Simulation summary

DFT-PBEsol gives cubic Cd1 Cu1 (space group Pm-3m, cubic) (+1.5% isotropic strain within the (001) plane) a density of electronic states g(E) within roughly 0.2 eV on either side of the Fermi level of 0.257 states/eV per atom, an avg. Fermi velocity v_F of 14.03 10⁵ m/s and an average in-plane stress (σ_xx + σ_yy)/2 (tensile > 0) of 0.379 GPa.

DFT-r2SCAN predicts that orthorhombic Ge1 Pd2 Si1 (space group Pmc21, orthorhombic) has a density of electronic states g(E) within roughly 0.2 eV on either side of the Fermi level of 0.262 states/eV per atom.

DFT-r2SCAN gives NiCoN2Cl2 (space group Amm2) (remark: not the ground state) a density of electronic states g(E) within roughly 0.2 eV on either side of the Fermi level of 0.508 states/eV per atom, a near-E_F spin polarization of -2.76 % and a max. atomic spin moment m_s of 1.560 μB.

DFT (LDA) predicts that fcc Nb has a density of electronic states g(E) within roughly 0.2 eV on either side of the Fermi level of 1.553 states/eV per atom and an avg. Fermi velocity v_F of 4.865 10⁵ m/s.

DFT-r2SCAN gives tetragonal WSi2 a density of electronic states g(E) within roughly 0.2 eV on either side of the Fermi level of 0.069 states/eV per atom and a total energy with respect to the P6222 structure of -73.27 meV/atom.

DFT (LDA) gives L12 ScIn3 (under uniaxial strain of -3.6% in the [111] direction, other dimensions fixed) a density of electronic states g(E) within roughly 0.2 eV on either side of the Fermi level of 0.488 states/eV per atom.

DFT (LDA) gives hexagonal Ag2 La1 (space group P6/mmm, hexagonal) a density of electronic states g(E) within roughly 0.2 eV on either side of the Fermi level of 0.879 states/eV per atom.

DFT-r2SCAN predicts that TiTaW6 (space group Pmmm) (+0.8% biaxial strain in the (001) plane) has a density of electronic states g(E) within roughly 0.2 eV on either side of the Fermi level of 0.519 states/eV per atom, an E(ε) − E(0) of 2.836 meV/atom and an average in-plane stress (σ_xx + σ_yy)/2 (tensile > 0) of 3.786 GPa.

DFT-r2SCAN predicts that Sn2Zn2Se3Te (space group P4/mmm) has a density of electronic states g(E) within roughly 0.2 eV on either side of the Fermi level of 0.209 states/eV per atom.

DFT (LDA) gives Co4MgGe (space group P-6m2) (at 10 GPa) a density of electronic states g(E) within roughly 0.2 eV on either side of the Fermi level of 1.586 states/eV per atom, a near-E_F spin polarization of -57.76 % and a max. atomic spin moment m_s of 1.095 μB.

PW91 predicts that C15 ZrW2 has a density of electronic states g(E) within roughly 0.2 eV on either side of the Fermi level of 0.476 states/eV per atom.

vdW-DF-cx gives rock-salt ZrN (space group Fm-3m, cubic) a density of electronic states g(E) within roughly 0.2 eV on either side of the Fermi level of 0.327 states/eV per atom, an avg. Fermi velocity v_F of 10.43 10⁵ m/s, a Hill shear modulus of 161.6 GPa, an isotropic Young's modulus in the Voigt–Reuss–Hill (VRH) scheme of 404.9 GPa, a c11 of 594.3 GPa and a c12 of 112.7 GPa. Measurements on ZrN (Fm-3m) find a shear modulus of 160 GPa, a Young's modulus of 510 GPa (fcc), a C11 of 471 GPa (rock salt) and a C12 of 88 GPa (295 K, neutron scattering).

DFT (LDA) predicts that hexagonal Fe1 Te2 (space group P63/mmc, hexagonal) has a density of electronic states g(E) within roughly 0.2 eV on either side of the Fermi level of 0.760 states/eV per atom, a near-E_F spin polarization of -23.64 % and a max. atomic spin moment m_s of 1.797 μB.

DFT-PBE predicts that orthorhombic Mo1 W1 (space group Cmmm, orthorhombic) (under uniaxial strain of +1.5% in the [001] direction, other dimensions fixed) has a density of electronic states g(E) within roughly 0.2 eV on either side of the Fermi level of 0.535 states/eV per atom, an avg. Fermi velocity v_F of 7.708 10⁵ m/s and a longitudinal stress in uniaxial tension (+) or compression (−) of 6.591 GPa.

DFT-PBEsol gives body-centered cubic K a density of electronic states g(E) within roughly 0.2 eV on either side of the Fermi level of 0.728 states/eV per atom, an avg. Fermi velocity v_F of 8.465 10⁵ m/s, a Hill shear modulus of 1.36 GPa, an isotropic Young's modulus in the Voigt–Reuss–Hill (VRH) scheme of 3.65 GPa, a c11 of 4.30 GPa and a c12 of 3.51 GPa. As measured, K (Im-3m) has a shear modulus of 1.3 GPa (bcc), a Young's modulus of 3.52 GPa, a C11 of 3.7 GPa (300 K) and a C12 of 3.18 GPa (single crystal, 298 K).

DFT (LDA) predicts that trigonal Ga2 S2 Se1 (space group P-3m1, trigonal) (at the lattice parameters of Sc2S2Se) has a density of electronic states g(E) within roughly 0.2 eV on either side of the Fermi level of 0.517 states/eV per atom.

DFT-PBEsol predicts that cubic Ag (space group Im-3m, cubic) has a density of electronic states g(E) within roughly 0.2 eV on either side of the Fermi level of 0.280 states/eV per atom and an avg. Fermi velocity v_F of 13.74 10⁵ m/s.

PW91 gives rhombohedral Mo4 Ti1 (space group R-3m, rhombohedral) a density of electronic states g(E) within roughly 0.2 eV on either side of the Fermi level of 0.906 states/eV per atom.

DFT-PBE gives rhombohedral Cu1 O2 Rh1 (space group R-3m, rhombohedral) (at a pressure of 6 GPa) a density of electronic states g(E) within roughly 0.2 eV on either side of the Fermi level of 0.955 states/eV per atom.

SCAN predicts that hexagonal C2 Hf1 W1 (space group P-6m2, hexagonal) has a density of electronic states g(E) within roughly 0.2 eV on either side of the Fermi level of 0.308 states/eV per atom and an avg. Fermi velocity v_F of 7.336 10⁵ m/s.

AM05 predicts that tetragonal Ca1 Fe2 O6 Pb1 (space group P4/mmm, tetragonal) has a density of electronic states g(E) within roughly 0.2 eV on either side of the Fermi level of 0.223 states/eV per atom, a near-E_F spin polarization of -23.05 % and a max. atomic spin moment m_s of 2.928 μB.

DFT-PBE predicts that rhombohedral C2 Hf1 Ta1 (space group R-3m, rhombohedral) (-1.5% isotropic strain within the (0001) plane) has a density of electronic states g(E) within roughly 0.2 eV on either side of the Fermi level of 0.222 states/eV per atom, an E(ε) − E(0) of 10.20 meV/atom and an average in-plane stress (σ_xx + σ_yy)/2 (tensile > 0) of -9.292 GPa.

DFT-PBE predicts that ZrSnSe4 (space group P2/m) (remark: doubtful: the k-mesh, or the interpolation on it, may be too coarse) has a density of electronic states g(E) within roughly 0.2 eV on either side of the Fermi level of 0.232 states/eV per atom.

DFT-r2SCAN gives a two-dimensional (2D) nanosheet of Nb2 Pd1 Te6 a density of electronic states g(E) within roughly 0.2 eV on either side of the Fermi level of 0.250 states/eV per atom.

DFT-PBEsol predicts that hexagonal Mn1 S1 (space group P63/mmc, hexagonal) (at a pressure of 10 GPa) has a density of electronic states g(E) within roughly 0.2 eV on either side of the Fermi level of 0.432 states/eV per atom and a max. atomic spin moment m_s of 2.189 μB. When Mn1 S1 (α, Fm-3m) at ambient pressure is measured, the ordered moment is 5 μB (for Mn, 4.2 K).

DFT-PBEsol gives monoclinic Ir1 Si4 Ti3 (space group Pm, monoclinic) (+1% isotropic strain within the (001) plane) a density of electronic states g(E) within roughly 0.2 eV on either side of the Fermi level of 0.552 states/eV per atom, an E(ε) − E(0) of 2.027 meV/atom and an average in-plane stress (σ_xx + σ_yy)/2 (tensile > 0) of 2.444 GPa.

DFT-r2SCAN predicts that TaSi4CGe4 (space group R3m) has a density of electronic states g(E) within roughly 0.2 eV on either side of the Fermi level of 0.284 states/eV per atom.

SCAN predicts that AlB2-type ZrB2 (space group P6/mmm, hexagonal) has a density of electronic states g(E) within roughly 0.2 eV on either side of the Fermi level of 0.095 states/eV per atom.

DFT-PBE gives B2 MgLa a density of electronic states g(E) within roughly 0.2 eV on either side of the Fermi level of 0.983 states/eV per atom and an avg. Fermi velocity v_F of 3.838 10⁵ m/s.

DFT-PBEsol predicts that tetragonal C1 Fe4 Sn1 Ti2 (space group P4/mmm, tetragonal) (at a pressure of 12 GPa) (remark: doubtful) has a density of electronic states g(E) within roughly 0.2 eV on either side of the Fermi level of 0.271 states/eV per atom.

DFT-PBE gives cubic Al1 Cu2 Ni1 (space group F-43m, cubic) a density of electronic states g(E) within roughly 0.2 eV on either side of the Fermi level of 0.413 states/eV per atom, an avg. Fermi velocity v_F of 7.959 10⁵ m/s, an orientationally averaged unscreened plasma frequency of 7.682 eV, a (ρλ)_avg over directions of 6.868 10⁻¹⁶ Ω m², a Hill shear modulus of 36.64 GPa and an isotropic Young's modulus in the Voigt–Reuss–Hill (VRH) scheme of 101.5 GPa.

DFT-r2SCAN gives Pt2GeSi (space group Pmc21) (+1.6% uniaxial strain along [100]) a density of electronic states g(E) within roughly 0.2 eV on either side of the Fermi level of 0.214 states/eV per atom.